OsB (P-6m2) | GGA-PBEsol | K$_0$ 377 GPa [lab value: bulk modulus = 431 GPa (powder)]
GaS2 (R3m), wavelength: 633, thickness: 10 | r2SCAN, for the best-conducting or the mean polarisation | lowest plasmon energy (best-conducting or mean polarization) 0.98 eV
alpha-GeTe (R3m) | HSEsol | V/N 26.5 Å^3/atom [lab value: GeTe (Fm-3m): volume = 27.16 Å³/atom (diffraction)]
Mg$_2$HgTe$_3$ (P6$_1$) | r²SCAN | formation energy -0.76 eV/atom
Cu$_2$O (Pn$\bar{3}$m) | Boltzmann transport with scattering in proportion to the density of states (r2SCAN's bands fitted to HSE06's, with spin-orbit coupling) | Seebeck coefficient α with DOS-proportional scattering at an n-type doping level of 10²¹ cm⁻³ and 600 K -29 μV K⁻¹ | Seebeck coefficient α with DOS-proportional scattering at a p-type doping level of 10²¹ cm⁻³ and 600 K 53 μV K⁻¹
Ac$_2$HPO$_2$ (Cmcm) | Meep, on r2SCAN+D4 with the gap of HSE06 | WGP ER (λ = 193 nm) 36.7 dB | wire-grid polarizer transmittance at 193 nm 24 %
CuMg$_2$AlTe$_4$ (I$\bar{4}$) | r2SCAN+rVV10 | G-modulus 18 GPa | Young's modulus 48 GPa
CsAgSiTe$_3$ (Cmme) | HSE | theoretical minimum direct band gap 1.68 eV